Computed values

r²SCAN+rVV10 run on rock salt yttrium monoselenide finished: formation energy from the elements = -2.0 eV/atom
r²SCAN run on BaIr₂Sb₂ (P3₂21) finished: formation energy from the elements = -0.5 eV/atom
GGA-PBE run on BaP2N4 (P-31m) finished: density ρ = 4.49 g/cc, decomposition energy ΔEd (compound minus competing phases) = 4 meV/atom, E_coh per atom = 5.10 eV/atom
r²SCAN run on ScB2CO6 (P-1) finished: density ρ = 2.64 g/cc, decomposition energy ΔEd (compound minus competing phases) = 134 meV/atom, E_coh per atom = 6.56 eV/atom
r²SCAN, by a search for non-collinear orders run on TlMnRhSe3 (R3m) finished: net magnetisation with non-collinear spins allowed = 0.00 μB per formula unit
GGA-PBE run on BeF₂ (beryllium fluoride) (F4̄3m) finished: total magnetic moment per atom = 0.0 μB per atom
r²SCANh run on LiB₃O₅ (lithium triborate) (Cm) finished: volume per atom = 10 Å³/atom [observed: LiB3O5 (Pna21): volume = 9.09 Å³/atom (98 K, diffraction)]
r²SCAN run on AgMn₂Te₄ (Fd3̄m) finished: maximum on-site magnetic moment = 3.96 μ_B, saturation magnetization = 0.42 T, spin polarization ratio at the Fermi energy (absolute value) = 82 %, E(lowest non-FM order) − E(FM) = 66 meV per magnetic atom
r²SCAN+rVV10 run on RbKPtC₂ (P2₁/m) finished: modulus of elasticity in shear = 19 GPa, E-modulus = 51 GPa
r²SCAN run on KYbO₂ (I4̄2d) finished: volume per atom = 20 Å³/atom
HSE06 run on Ba₅Bi₂O₉(O₂) (Amm2) finished: theoretical energy band gap = 2.7 eV
HSE06 run on CuBS₂ (I4̄2d) finished: theoretical energy band gap = 2.8 eV [observed: optical gap = 3.61 eV (at an unstated temperature, by diffuse reflectance, on a powder)]
GGA-PBE run on Cu₅Al₂B₃S₁₀ (C222) finished: volume per atom = 16 Å³/atom
r²SCAN run on LaNi₂Sn₂ (I4/mmm) finished: formation energy from the elements = -0.5 eV/atom
HSE06 run on CsRbBr₂ (R3̄m) finished: theoretical minimum vertical gap between the valence and conduction bands = 5.53 eV
r²SCAN+D4 run on H₂Cl₂O₅ (Cm) finished: volume per atom = 14 Å³/atom
PBE linear response run on Co2HfSi (Fm-3m), transition: Curie finished: Weiss constant θ from linear-response Jij = 747 K, magnon bandwidth from linear-response theory = 1000 meV
r²SCAN+U run on La₃YFe₄O₁₂ (Pm) finished: maximum on-site magnetic moment = 3.93 μ_B, saturation magnetization = 0.00 T, E(lowest non-FM order) − E(FM) = -227 meV per magnetic atom
r²SCAN+U run on CuMnF₄ (P1) finished: maximum on-site magnetic moment = 4.19 μ_B, saturation magnetization = 0.62 T, E(lowest non-FM order) − E(FM) = -49 meV per magnetic atom
r²SCAN run on MgVHO₂ (P4/mmm) finished: theoretical minimum vertical gap between the valence and conduction bands = 0.33 eV
r²SCAN run on InPO₄ (indium(III) phosphate) (I4̄) finished: formation energy from the elements = -2.1 eV/atom
r²SCAN+U run on FePt₃O₆ (Cmmm) finished: formation energy from the elements = -0.9 eV/atom
r²SCAN run on YAlO3 (R-3c) finished: density ρ = 5.39 g/cc, decomposition energy ΔEd (compound minus competing phases) = 26 meV/atom, E_coh per atom = 6.86 eV/atom [observed: YAlO3 (perovskite, Pnma): density = 5.35 g/cm³ (from unit-cell volume)]
r²SCAN run on LiSrVO4 (P31c) finished: density ρ = 3.65 g/cc, decomposition energy ΔEd (compound minus competing phases) = 16 meV/atom, E_coh per atom = 5.66 eV/atom
r²SCAN run on Lu₂Cu(SO₄)₂(TeO₃)₂ (P1̄) finished: formation energy from the elements = -2.0 eV/atom
r²SCAN+rVV10 run on Co₄I₃Br₉ (P1) finished: density ρ = 4.69 g/cc, decomposition energy ΔEd (compound minus competing phases) = 24 meV/atom, E_coh per atom = 2.79 eV/atom
GGA-PBE run on CsCuHfTe₃ (Cmcm) finished: theoretical energy band gap = 0.0 eV
r²SCAN+rVV10 run on Cd₃SnAs₂Te₂ (Pmc2₁) finished: modulus of elasticity in shear = 14 GPa, E-modulus = 36 GPa
r²SCAN run on thiogallate-type cadmium aluminum selenide finished: density ρ = 4.39 g/cc, decomposition energy ΔEd (compound minus competing phases) = -24 meV/atom, E_coh per atom = 3.60 eV/atom [observed: density = 4.54 g/cm³ (tetragonal, chalcopyrite type, calculated from X-ray cell)]
r²SCAN run on Fe₃Cr₃S₈ (R3̄m) finished: total magnetic moment per atom = 0.3 μB per atom
GGA-PBE run on CuCrO₄ (copper chromate) (Cmcm) finished: density ρ = 3.98 g/cc, decomposition energy ΔEd (compound minus competing phases) = 24 meV/atom, E_coh per atom = 4.68 eV/atom
r²SCAN run on ReNi₂ (P6₃/mmc) finished: modulus of elasticity in shear = 142 GPa, E-modulus = 369 GPa